DFT results

HSE06 hybrid DFT gives Mo$_5$Ta (space group No. 65) a lowest zone-center optical phonon frequency (negative if imaginary) of 163.1 cm-1. PET-OMat-S+D3(BJ) (machine-learned potential) gives tetrachloroplumbane (PbCl$_4$) (space group No. 121) (pressurized to 4.5 GPa) an atomic volume of 24.6 Å^3/atom. When PbCl4 (C2/c) at ambient pressure is measured, the volume is 30.40 Å³/atom (150 K, diffraction). TPSS gives LaLiS$_2$ (space group No. 141) a calculated lowest direct bandgap of 2.483 eV. optPBE-vdW predicts that Zn$_2$MgS$_3$ (space group No. 156) ((0001) plane strained biaxially by +1%) has an elastic strain energy of 1.593 meV atom⁻¹ and a half-trace of the in-plane stress tensor (compression negative) of 1.243 GPa. PET-OMat-S (machine-learned potential) gives Pd$_2$ZrHf$_3$ (space group No. 99) a lowest zone-center optical phonon frequency (negative if imaginary) of 55.59 cm-1. r2SCAN meta-GGA predicts that Sr2SH2 (space group I4/mmm) has a lowest zone-center optical phonon frequency (negative if imaginary) of 95.88 cm-1, a relative permittivity ε$_r$ (electronic contribution, averaged over directions) of 4.265, a n$_∞$ (orientational average) of 2.065 and a n$_e$ − n$_o$ of 0.018. MACE-MPA-0 (machine-learned potential) predicts that Co$_2$SrGeP (space group No. 107) has a G$_H$ of 37.74 GPa, a polycrystalline Young's modulus (Hill) of 96.09 GPa, a C$_{11}$ of 144.5 GPa, a C$_{12}$ of 44.42 GPa, a C$_{13}$ of 53.81 GPa and a C$_{33}$ of 73.31 GPa. r2SCAN+SOC gives cubic Laves phase Cr$_2$Ta ((111) plane strained biaxially by +0.75%) a D(E) averaged from about 0.2 eV below to about 0.2 eV above E$_F$ of 0.881 states/eV per atom, an elastic strain energy of 1.796 meV atom⁻¹ and a half-trace of the in-plane stress tensor (compression negative) of 2.802 GPa.